Calculated properties

When WSi2 (Fm-3m) is calculated with PBEsol, the volume is 16.6 Å³/atom. Measurements on WSi2 (I4/mmm) find a volume of 13.48 Å³/atom (diffraction).
We ran PBE on GeSiN2O (Cm) (+1.5% uniaxial strain along [010]) and found that its volume is 13.2 Å³/atom.
When trigonal InGaAlN3 (P3m1, #156) is calculated with LDA, the volume is 12.2 Å³/atom.
When hexagonal Mg2Ni (P6222, #180) (P = 5 GPa) is calculated with r²SCAN, the volume is 15.7 Å³/atom. Experimentally, Mg2Ni (P6222) at ambient pressure has a volume of 17.25 Å³/atom (diffraction).
When ω-Ta (P6/mmm, #191) is calculated with EAM (force field), the volume is 17.4 Å³/atom. Experimentally, Ta (P-421m) has a volume of 18.44 Å³/atom (295 K, diffraction).
We ran MACE-MPA-0 (machine-learned potential) on cubic BaCaZr2O6 (Fm-3m, #225) and found that its volume is 14.9 Å³/atom.
We ran PBEsol on tetragonal NaSbHf2O6 (I-42m, #121) and found that its volume is 12.8 Å³/atom.
We ran PBEsol on Pb2ZrTiO6 (P4/mmm) and found that its volume is 13.1 Å³/atom.
We ran r²SCAN on orthorhombic Al2GaSbAs2 (Immm, #71) (P = 2 GPa) and found that its volume is 19.8 Å³/atom.
We ran PBE on tetragonal PbZrO3 (P4mm, #99) (+3.6% isotropic strain within the (100) plane) and found that its volume is 15.8 Å³/atom. As measured, unstrained PbZrO3 (Pbam) has a volume of 14.25 Å³/atom (300 K, diffraction).
When wurtzite LiCl is calculated with SevenNet-l3i5 (machine-learned potential), the volume is 21.2 Å³/atom. Measurements on LiCl (Fm-3m) find a volume of 17.00 Å³/atom (diffraction).
When orthorhombic W3CrO12 (Pmmm, #47) is calculated with MACE-MPA-0 (machine-learned potential), the volume is 14.0 Å³/atom.